DFT results

According to LAK, alpha-SnS (Pnma) has a computed smallest direct gap of 1.618 eV. When it is measured, the smallest direct gap is 1.3 eV (alpha-SnS, orthorhombic Pnma, single crystal, 300 K, spectroscopic ellipsometry). At the DFT-LDA level, fluorite-type SnO₂ shows a computed smallest direct gap of 1.778 eV. When SnO2 (P42/mnm) is measured, the optical gap is 3.63 eV (powder, diffuse reflectance).